When Sn2Hf2S7Te (Cm, no. 8) (pressure: 6 GPa) is calculated with r²SCAN, the longest Te–neighbour distance in the first coordination sphere is 2.883 Å and the volume strain ε_V is -10.63 %.

We ran PBEsol on a two-dimensional crystal of GaS and found that its ionisation energy is 6.3 eV.

When MoTiC2 (R-3m, no. 166) (in the unit cell of VMoC2) is calculated with PBEsol, the electronic density of states near the Fermi level (within about 0.2 eV) is 0.308 states/eV per atom and the average Fermi velocity is 5.702 10⁵ m/s.

We ran PBEsol on double perovskite WZnSr2O6 (P2_1/c, no. 14) (+1.5% uniaxial deformation along [010]) and found that its E(ε) − E(0) is 1.188 meV per atom and its uniaxial stress (+ tensile, − compressive) is 2.155 GPa.

When a two-dimensional crystal of SnSSe (strained -2% along both in-plane axes) is calculated with HSE06@PBE, the calculated direct band gap is 2.158 eV.

When VCl (Fm-3m, no. 225) is calculated with SCAN (remark: not the ground state), the electronic density of states near the Fermi level (within about 0.2 eV) is 0.802 states/eV per atom, the average Fermi velocity is 4.645 10⁵ m/s, the spin polarisation near the Fermi level is 63.40 % and the maximum local spin moment is 2.937 μB.

When GaPtMn2 (Pmmm, no. 47) is calculated with PBEsol, the electronic density of states near the Fermi level (within about 0.4 eV) is 0.782 states/eV per atom and the maximum local spin moment is 3.064 μB.

Experiment gives unstrained CuNd2O4 (CuNd2O4 type, I4/mmm) a = 3.945, c = 12.171 Å (X-ray diffraction). Experiment gives unstrained CuNd2O4 (tetragonal, I4/mmm) a density of 7.3 g/cm³. When CuNd2O4 (I4/mmm, no. 139) (+4.5% uniaxial deformation along [100]) is calculated with PBEsol, the lattice constant c is 11.69 Å, the mass density is 7.620 g/cc, the average nearest-neighbor distance ⟨d_NN⟩ is 2.138 Å, the distance from neodymium to the closest atom in its first coordination shell is 2.279 Å, the longest Nd–neighbour distance in the first coordination sphere is 2.344 Å and the ⟨ε_⊥⟩ is -1.368 %.

We ran PBE on Fe6CuNi (P4/mmm) and found that its formation energy from the elements is 0.1 eV per atom.

We ran PBEsol on KAgVF6 (F-43m) (on the lattice of KNaVF6) and found that its average nearest-neighbor distance ⟨d_NN⟩ is 2.004 Å and its mean bond length between the Ag site and its 6 nearest neighbours is 2.269 Å.

When CuAl5Se8 (F-43m) is calculated with HSE06, the calculated bandgap energy is 1.6 eV.

We ran PET-MAD-S 1.6+D3(BJ) (machine-learned potential) on 2H-WSe2 (+2% biaxial strain parallel to (0001)) and found that its E(ε) − E(0) is 11.41 meV per atom and its mean in-plane stress (negative in compression) is 4.248 GPa.

Experiment gives BiKF6 (P-4c2) a volume of 17.33 Å³/atom (diffraction). We ran PBE on BiKF6 (P4_2/mcm, no. 132) and found that its atomic volume is 19 Å3/atom.

We ran PBE on GaV3 (Cmmm, no. 65) (remark: doubtful) and found that its electronic density of states near the Fermi level (within about 0.2 eV) is 1.197 states/eV per atom.

When SnCuAg2 (P-6m2, no. 187) (pressure: 8 GPa) is calculated with r²SCAN, the length of lattice vector a is 2.967 Å, the lattice constant c is 17.60 Å, the mass density is 9.854 g/cc, the average nearest-neighbor distance ⟨d_NN⟩ is 2.729 Å, the distance from silver to the closest atom in its first coordination shell is 2.628 Å and the longest Ag–neighbour distance in the first coordination sphere is 3.008 Å.

We ran HSE06@PBE on GeSi2 (Imm2) and found that its calculated bandgap energy is 1.1 eV.